Calculated properties

MACE-MPA-0 (machine-learned potential) predicts that the point defect V(Pd)^{0} (site 1 of 2) in PtPd2Te3Se3 in P3m1 (36-atom cell, chemical potentials of the pure elements) has a defect formation energy of 1.77 eV.
BLYP gives Y4N3 in Pm-3m a density of states within about 0.4 eV of the Fermi level of 0.344 states/eV per atom.
HSE06 hybrid DFT gives ZnGaNO in Pmc2_1 a computed band gap of 2.65 eV.
GGA-PBEsol predicts that Cs2YbBr4 in I4/mmm has a volume of 39.2 Å³ per atom.
HSE06 hybrid DFT gives MgHgZn2SeS3 in Cm an energy of formation of -0.91 eV per atom.
r2SCAN meta-GGA predicts that Ti6O2N in P42/mnm has a density of 5.028 g/cm³, a mean distance to the nearest neighbour of 2.045 Å, a lattice constant a of 4.942 Å, a lattice constant c of 9.011 Å and a mean distance from O to its 6 nearest neighbours of 2.082 Å.
HSE06 hybrid DFT predicts that the point defect Ta(Sn) in tin(IV) sulfide (SnS2) in I4_1/amd (1-in-8 replacement) has a computed widest gap near the Fermi level of 1.057 eV and a computed gap between filled and empty levels of 0.000 eV. Experiment gives undoped SnS2 (P-3m1) a band gap of 2.28 eV (single crystal, 300 K, indirect, XPS and IPES).
HSE06 hybrid DFT gives Hg substituting for Ga (site 3 of 3) in Ga6AlAs7 in I-4m2 (8.33% Hg) a computed widest gap near the Fermi level of 0.913 eV and a computed gap between filled and empty levels of 0.000 eV.
PBEsol+DMFT gives the (100) surface of orthorhombic LuFeO3 in Pnma (8.3 Å film) a computed band gap of 3.02 eV. In the lab, LuFeO3 (Pnma) shows an optical gap of 2.06 eV (taking the gap as direct, at an unstated temperature, from a Tauc plot of absorbance, on a powder).
vdW-DF-C09 gives Ta6C5N in Amm2 a density of states within about 0.4 eV of the Fermi level of 0.486 states/eV per atom.
r2SCAN+rVV10 predicts that the (11-20) surface of Y2TeS in R3m (9.9 Å film) has a work function of 3.27 eV.
HSE06 hybrid DFT gives MnAlSi in I4mm (remark: doubtful) a hole mass (harmonic mean over directions) of 1.125 m_e.
PET-OMAD-S (machine-learned potential) predicts that the point defect Bi(Sn) in Ti2Sn in P6_3/mmc (1-in-12 replacement) has a substitution energy of 0.74 eV.
PET-MAD-S 1.6 (machine-learned potential) gives Ga3As2N in Cmc2_1 a shear modulus (Hill average) of 55.51 GPa, a Young's modulus (Hill average) of 138.3 GPa, an energy of mixing from GaN and GaAs in the P63mc structure of 149.1 meV/atom, a Poisson's ratio (Hill average) of 0.245, a Vickers hardness (empirical estimate) of 8.382 GPa and a longitudinal speed of sound in a polycrystal of 5.378 km/s.
vdW-DF-C09 gives the point defect Br(S) in CrAg3S4 in I-42m (1-in-16 replacement) a density of states within about 0.4 eV of the Fermi level of 0.305 states/eV per atom, a spin polarisation near the Fermi level of 78.23 %, a net spin moment of the cell of 5 μB and a largest spin moment on one atom of 1.753 μB.
PET-OMat-S (machine-learned potential) predicts that the point defect Li(i)^{0} in Ga2AlB5N8 in Pm (32-atom cell, chemical potentials of the pure elements) has a defect formation energy of 1.51 eV.
r2SCAN meta-GGA predicts that a (10-10)-oriented surface of Mg3Ir2PdIn3 in P-62m (19.9 Å thick) has a work function of 4.14 eV.
GGA-PBEsol predicts that La2Pd5PtGa in Cm has a volume of 18.5 Å³ per atom.
GGA-PBEsol predicts that a (100) thin film of manganese aluminum (MnAl) (thickness: approx. 8 Å, indexing: ordered cell, substitution: In for outermost Al) has a computed band gap of 0.00 eV.
r2SCAN+SOC predicts that the (100) surface of U2W in I4/mmm (6.8 Å film) (remark: doubtful: it includes the strain energy of another functional's geometry) has a surface energy of 2.29 J/m².
HSE06 hybrid DFT predicts that F substituting for B in Co2B in I4/mcm (1 in 8) (remark: doubtful: the cells may be in different spin or electronic states, so their differences needn't come from the stated change) has a density of states within about 0.4 eV of the Fermi level of 0.171 states/eV per atom, a spin polarisation near the Fermi level of 17.61 %, a net spin moment of the cell of 28 μB and a largest spin moment on one atom of 2.091 μB.
r2SCAN meta-GGA gives the point defect H(O) (site 4 of 5) in lanthanum oxyorthosilicate (La2SiO5) in P2_1/c (1-in-40 replacement) a net spin moment of the cell of 1 μB and a largest spin moment on one atom of 0.085 μB.
r2SCAN meta-GGA gives the point defect La(Y) in YZn2Ga2 in I4/mmm (x_La = 11.1%) a mean distance from the doped site to its 16 nearest neighbours of 3.279 Å and a change in volume per atom of 1.165 %.
WC predicts that TlLaIn2Cl6 in R3 has a computed band gap of 3.26 eV.